Computed values

Compound  Space group  System  experimental value  Method  Remark  Volume [Å3/atom]
In2Ga3AlP2As4  P1  -  -  DFT-PBEsol  -  23.4
BAl3Sb4  R3m, rhombohedral  at 1.5 GPa  -  DFT-HSE06  -  25.9
CdGa3  P4/mmm  -  -  DFT-r2SCAN  doubtful  19.1
chalcopyrite CdSnP2  -  -  -  DFT-HSE06  -  25.5
RbCdIrBr4Cl2  C2, monoclinic  -  -  BLYP  -  35.7
MgTaN2  I41/amd, tetragonal  -  -  DFT-HSE06  -  10.1
Ca4Sn2SeS7  Pm, monoclinic  -  -  DFT-r2SCAN  -  23.3
Mg4GeSe5  I4/m, tetragonal  -  -  DFT-HSE06  -  20.9
Al4NP2As  R3m  -  -  DFT-r2SCAN  -  18.4
InN  F-43m, cubic  -  InN (P63mc): volume = 15.39 Å³/atom (diffraction)  GFN1-xTB (tight binding)  -  17.4
Au2Cu3  I4/mmm, tetragonal  at 6 GPa  -  DFT-PBEsol  -  13.2
InGeAsS  P3m1, trigonal  -  -  PET-OMAD-S+D3(BJ) (machine-learned potential)  -  23.1
CIN  R3m  at 2 GPa  -  PET-MAD-S 1.6+D3(BJ) (machine-learned potential)  -  22.0
Ge2STe  Cm, monoclinic  (001) in-plane biaxial strain of +0.5%  -  DFT-r2SCAN  doubtful: it relaxed to a cell whose proportions differ from the given one's by over 8%  25.2
LiSr2NSe  P4/mmm  -  -  PET-OMAD-S (machine-learned potential)  -  21.1
K2Tl3InBr6  C2  +1.5% biaxial strain in the (001) plane  -  DFT-r2SCAN  -  37.1
AlBN2  Pmn21, orthorhombic  (100) in-plane biaxial strain of +1%  -  DFT-r2SCAN  -  8.1
MgZn4SeTe4  Imm2  -  -  MACE-MPA-0 (machine-learned potential)  -  29.5
scheelite-type CaMoO4  I41/a, tetragonal  (110) in-plane biaxial strain of +0.5%  unstrained CaMoO4 (I41/a): volume = 12.99 Å³/atom (298 K, diffraction)  DFT-HSE06  -  13.2
HfSe2  P21/c  -  -  DFT-PBEsol  -  22.3
La2MgScNi4Ga4  C2/m, monoclinic  -  -  DFT-PBEsol  -  17.7
VRu2Zn  P4/mmm, tetragonal  at 4 GPa  -  DFT-r2SCAN  -  13.1
Pb4SnS4Se  R-3m  +1% biaxial strain in the (0001) plane  -  PET-MAD-S 1.6 (machine-learned potential)  -  27.1
Ca2Rh3Pt2B4  Fmmm, orthorhombic  -  -  r²SCAN+rVV10  -  13.9